First-principles data

At the r²SCAN level, Heusler Au2InMn (remark: the magnetic order is undecided) shows a maximum local moment m_max of 4.26 μB, a saturation magnetization of 0.70 T, an abs((N_↑ − N_↓)/(N_↑ + N_↓)) at EF of 31 % and an energy of the lowest non-ferromagnetic order relative to the ferromagnetic state of 3 meV per magnetic atom.
At the r²SCAN level, AsCoZr (P6_3mc, hexagonal) shows a magnetic moment of 0.0 Bohr magnetons per atom.
At the GGA-PBE level, La2YScO6 (P21/c) shows a magnetic moment of 0.0 Bohr magnetons per atom.
According to r²SCAN, B8CrTi (Pmmm, orthorhombic) has a formation energy per atom of -0.2 eV atom⁻¹.
At the GGA-PBE level, AsGdO4 (Cmcm, orthorhombic) shows a computed bandgap energy of 3.0 eV.
At the HSE level, Co3Fe6Ga3O16 (Pm, monoclinic) shows a Heyd–Scuseria–Ernzerhof (HSE06) energy gap Eg of 0.71 eV.
At the GGA-PBE level, Br2Lu2O5Sr3 (I4/mmm, tetragonal) shows a theoretical density of 5.98 g/cc, an energy above the convex hull of competing phases of 54 meV/atom and a cohesive energy of the solid of 5.51 eV atom⁻¹.
According to GGA-PBE, MnSb2Ti (P-3m1, trigonal) has a theoretical density of 6.77 g/cc, an energy above the convex hull of competing phases of 70 meV/atom, a cohesive energy of the solid of 3.87 eV atom⁻¹ and a density of states at the Fermi level of 0.75 per eV per atom.
At the r2SCAN+rVV10 level, Mn2NaSSb (I4_1md, tetragonal) shows a maximum local moment m_max of 3.91 μB, a saturation magnetization of 0.00 T and an energy of the lowest non-ferromagnetic order relative to the ferromagnetic state of -412.4 meV per magnetic atom.
According to AFQMC on the volume (against r2SCAN+rVV10), BaTe2 (I4/mcm, tetragonal) has a ΔV/V (AFQMC − DFT) of -0.3 %.
According to r2SCAN+rVV10, KCu3Te3 (Fmmm) has a computed bandgap energy of 0.0 eV.
At the GGA-PBE level, Ga2Ni2SbZn (P-3m1, trigonal) shows a formation energy per atom of -0.3 eV atom⁻¹.
According to r²SCAN, MoOsRe (Ama2, orthorhombic) has a shear modulus μ of 130 GPa and an elastic modulus (E) of 347 GPa.
According to r²SCAN, LaPt (Cmcm, orthorhombic) has a formation energy per atom of -1.3 eV atom⁻¹. Measurements on it find a formation enthalpy of -199 kJ/mol (298 K, high temperature calorimetry).
According to r2SCAN+rVV10, C4K3Ni2Rb (P-3m1, trigonal) has a shear modulus μ of 17 GPa and an elastic modulus (E) of 46 GPa.
According to r²SCAN, MoNaSe2 (P-1, triclinic) (ISPIN = 1) has a theoretical density of 5.80 g/cc and a cohesive energy of the solid of 3.80 eV atom⁻¹.
According to r²SCAN, O3PbSi (Pnma, orthorhombic) has an average volume per atom of 15 Å3/atom. Measurements on O3PbSi (P2/c) find a volume of 14.79 Å³/atom (diffraction).
According to GGA-PBE, half-Heusler CoSnTi has a theoretical density of 7.10 g/cc, an energy above the convex hull of competing phases of 67 meV/atom, a cohesive energy of the solid of 4.81 eV atom⁻¹ and a density of states at the Fermi level of 1.59 per eV per atom.
At the r2SCAN+D4 level, CdClHO (P6_3mc, hexagonal) shows a theoretical density of 4.61 g/cc and an energy above the convex hull of competing phases of -32 meV/atom.
At the r²SCAN level, As2F7K9Mn2 (I4/mmm, tetragonal) shows a maximum local moment m_max of 3.81 μB, a saturation magnetization of 0.00 T, an abs((N_↑ − N_↓)/(N_↑ + N_↓)) at EF of 0.0 % and an energy of the lowest non-ferromagnetic order relative to the ferromagnetic state of -533 meV per magnetic atom.
At the r2SCAN linear response level, LuMn4Al8 (I4/mmm) (transition: Néel) shows a mean-field Néel temperature T_N from linear-response theory of 1094 K, a Curie-Weiss temperature from linear response of -879 K, a magnon bandwidth from linear-response theory of 353 meV and a spin-wave speed c from linear-response exchange parameters of 120.7 km/s. When it is measured, the Curie-Weiss temperature is 10 K (ThMn12 type).
According to r²SCAN, GaH2Rb (I4_1/amd, tetragonal) has a magnetic moment of 0.0 Bohr magnetons per atom.
According to GGA-PBE, B2O2S (R3, rhombohedral) has a computed smallest direct gap of 4.65 eV.
According to GGA-PBE, Li2SiF6 (P42/mnm) has a theoretical density of 2.85 g/cc, an energy above the convex hull of competing phases of 7 meV/atom and a cohesive energy of the solid of 4.75 eV atom⁻¹. Measurements on Li2SiF6 (trigonal, P321) find a density of 2.914 g/cm³ (X-ray density).
According to PET-OMat corrected by r2SCAN, AsNdO4 (I4_1/amd, tetragonal) (temperature: 1200) has a mean αL (300–1200 K) from MD with a DFT-corrected interatomic potential of 6.0 ×10⁻⁶ K⁻¹, an α_max − α_min among the a, b and c axes (300 K to 1200 K, MD, DFT-corrected potential) of 3.8 ×10⁻⁶ K⁻¹ and an absolute value of the average linear CTE (300–1200 K) of 6.0 ×10⁻⁶ K⁻¹.
According to r2SCAN+U, Al8Mn3O18 (R-3, rhombohedral) has a theoretical density of 4.41 g/cc and an energy above the convex hull of competing phases of 42 meV/atom.
According to r²SCAN, Li3Ni4O7 (R3, rhombohedral) has a formation energy per atom of -1.5 eV atom⁻¹.
According to r²SCAN, BeN2W (P6_3mc, hexagonal) has a shear modulus μ of 195 GPa and an elastic modulus (E) of 483 GPa.
At the r2SCAN+rVV10 level, CuSe2Y (P3m1, trigonal) shows an average volume per atom of 23 Å3/atom.
According to optB86b-vdW, Tl3SbSe3 (R3m) has an average volume per atom of 31 Å3/atom.
At the GGA-PBE level, BBeNY (P4/nmm, tetragonal) shows a formation energy per atom of -0.9 eV atom⁻¹.
According to r²SCAN, Bi6PrTe (P4/nmm, tetragonal) has a theoretical density of 9.39 g/cc, an energy above the convex hull of competing phases of 72 meV/atom and a density of states at the Fermi level of 0.50 per eV per atom.